Crystal; Space group; Case; Theory; Remark; Calculated band gap [eV]; experimental value
Ag1 F1; P63/mmc; -; HISS; doubtful: it relaxed to a cell whose proportions differ from the given one's by over 8%; 2.5; Ag1 F1 (Fm-3m): band gap 2.8 eV (4.8 K)
Cd4 S3 Se1; Cm; -; hybrid DFT (HSE06); -; 1.9; -
Ge1 Si3; Cmcm; -; DFT (PBEsol); -; 0.4; -
L10 FePt; -; -; r2SCAN-L; -; 0.0; -
LiO; P42/mnm; -3% biaxial strain in the (001) plane; hybrid DFT (HSE06); -; 5.5; unstrained LiO (P63/mmc): optical gap 3.0 eV (powder, 295 K, UV/Vis diffuse reflectance)
Ca2 N2 Sr1; P-3m1; -; hybrid DFT (HSE06); -; 2.6; -
Al4 Pd1 Si1; I41/amd; -; mBEEF; -; 0.0; -
Al1 N7 Sc6; Immm; -; hybrid DFT (HSE06); -; 1.1; -